Simulation summary

| Compound | Symmetry | System | Method | Remark | Result | experiment |
|---|---|---|---|---|---|---|
| BaLiTe₃Y | P2₁/m, #11 | - | r2SCAN | - | V/N 34.1 Å³/atom | - |
| Nb6MoMn | Pmmm | - | r2SCAN | - | theoretical band-gap energy 0.00 eV | - |
| Cu₂Nb | P6/mmm, #191 | - | MACE-MPA-0 (machine-learned potential) | - | VRH shear modulus G 59.83 GPa; polycrystalline Young's modulus (Hill) 161.7 GPa; c11 294.4 GPa; c12 119.5 GPa; c13 128.1 GPa; c33 289.3 GPa | - |
| sodium bismuth sulfide | I4₁/amd, #141 | - | PET-OMAD-S (machine-learned potential) | - | V/N 22.9 Å³/atom | - |
| Ge₃TaZr₄ | I4/mcm, #140 | - | vdW-DF3-opt1 | - | E_f -0.77 eV per atom | - |
| CaCr₂S₄ | P2/m, #10 | moments aligned in the same direction | AM05 | - | V/N 19.2 Å³/atom | - |
| ZnAc2O4 | I4/mmm | -1% biaxial strain in the (001) plane | MACE-MPA-0+D3(BJ) (machine-learned potential) | - | direction-averaged in-plane stress σip (positive for tension) -2.634 GPa | - |
| SnW2S8 | P-3m1 | - | r2SCAN+D3(BJ) | - | mass density 4.312 g cm⁻³; mean NN distance 2.215 angstrom; unit-cell edge length a 7.107 angstrom; cell parameter along the c axis 6.540 angstrom; average distance from the S site to the atoms in its nearest-neighbour shell 2.359 angstrom | - |
| Cd3HgSeS3 | Ima2 | - | HSE03 | doubtful: it includes the strain energy of another functional's geometry | configurational energy (Amm2 ordering taken as zero) 3.317 meV atom⁻¹ | - |
| PZT 50/50 | P4/mmm, #123 | - | WC | doubtful | electron band mass 0.75 m0 | - |
| CuHf₅Mn₄ | P4/mmm, #123 | - | MACE-MPA-0 (machine-learned potential) | without LO-TO splitting | highest phonon wavenumber at q = 0 (without LO–TO splitting) 198 cm-1 | - |
| silicon dioxide | Cc, #9 | - | HSE06 | - | V/N 15.7 Å³/atom | volume 14.65 Å³/atom (diffraction) |
| titanite-type CaGe₂O₅ | C2/c, #15 | at 16 GPa | HSE06+BSE | - | reflectance (589 nm) 10.26 %; real refractive index (589 nm) 1.942 | - |
| Ba₅Ga₅Sn | P6̄m2, #187 | ε_biax = -2.4% in the (0001) plane | PET-OMat-S (machine-learned potential) | - | V/N 31.0 Å³/atom | - |
| BiHMgRa | P3m1, #156 | - | WC | - | electron band mass 0.22 m0 | - |
| CsICl6 | R-3 | - | rSCAN | - | V/N 31.2 Å³/atom | - |
| Co5B2 | C2/c | - | r2SCAN | - | magnetic moment 0.93 μB per atom | - |
| Ta3NbN4 | Imm2 | - | rSCAN | - | theoretical band-gap energy 0.00 eV | - |
| GeMo₃Si₅ | I4mm, #107 | ε_biax = -1% in the (110) plane | optPBE-vdW | - | density of states within about 0.2 eV of the Fermi energy 0.090 states/eV per atom; total energy per atom referenced to zero strain 4.347 meV atom⁻¹; direction-averaged in-plane stress σip (positive for tension) -5.003 GPa | - |
| RuAgF6 | P-31c | - | HSE06 | - | theoretical band-gap energy 1.92 eV | - |
| C₆H₆N₂O₄Se | Cc, #9 | in the C₆H₆N₂O₄S lattice | HSE06+D3 | - | theoretical direct gap Eg,dir 3.824 eV | - |
| Ba₈GeP₈Sn₃ | P1, #1 | - | r2SCAN | - | largest P–ligand distance in the first coordination shell 2.489 angstrom | - |
| Mo₁₁W | Immm, #71 | +1.8% [001]/[010] shear strain | PBEsol | - | density of states within about 0.4 eV of the Fermi energy 0.639 states/eV per atom; total energy per atom referenced to zero strain 1.729 meV atom⁻¹; stress in shear 2.032 GPa | - |
| FeMnNi₉Pt | P4mm, #99 | - | r2SCAN | - | magnetic moment 1.11 μB per atom | - |